MnFe3PtNi3 [Cm]
functional: r2SCAN
remark: not the ground state
density of states within about 0.2 eV of the Fermi energy: 0.876 states/eV per atom
spin polarization around the Fermi energy: -66.22 %
maximum site-projected spin moment: 3.709 μB

Hf2VW3 [P4/mmm], on the lattice of Ta2VW3
functional: rev-vdW-DF2
density of states within about 0.2 eV of the Fermi energy: 1.270 states/eV per atom

Au6Ag2GeSb [C2]
functional: HISS
density of states within about 0.2 eV of the Fermi energy: 0.201 states/eV per atom

Mn5RuFe4 [P4/mmm]
functional: LDA
density of states within about 0.2 eV of the Fermi energy: 1.196 states/eV per atom
spin polarization around the Fermi energy: 50.14 %
maximum site-projected spin moment: 1.937 μB

NiAs-type aluminium arsenide [P63/mmc], under uniaxial strain of -1% in the [0001] direction
functional: HSE06
density of states within about 0.2 eV of the Fermi energy: 0.130 states/eV per atom
strain energy: 0.630 meV per atom
σ (uniaxial, tension positive): -1.266 GPa

Sn4Au2Ni [R-3m], lattice fixed to that of PdAu2Sn4
functional: LDA
density of states within about 0.2 eV of the Fermi energy: 0.484 states/eV per atom

TiNa2N2 [P-3m1]
functional: r2SCAN
density of states within about 0.2 eV of the Fermi energy: 0.245 states/eV per atom

PdCo [R-3m], pressurized to 10 GPa
functional: r2SCAN-L
density of states within about 0.2 eV of the Fermi energy: 1.027 states/eV per atom
⟨vF⟩: 3.668 10⁵ m/s
spin polarization around the Fermi energy: -75.24 %
maximum site-projected spin moment: 1.915 μB
measured: PdCo (alloy, Fm-3m) at ambient pressure: ordered moment = 2 μB (for Co, neutron diffuse scattering)